Experimentally, Mn3N2 (I4/mmm) has an ordered moment of 3.4 μB (for Mn, 11 K, neutron powder diffraction). Within SCAN+rVV10, Mn3N2 [P4/mmm] is found to have a N(E) within ~0.4 eV of E_F of 0.436 states/eV per atom and a maximum atom-resolved spin moment of 3.225 μ_B.
Within OFR2, Ga substituting for Al (site 2 of 4) in monoclinic Hf3NbAl8 [Cm] (site fraction 1/24) is found to have a N(E) within ~0.4 eV of E_F of 0.410 states/eV per atom.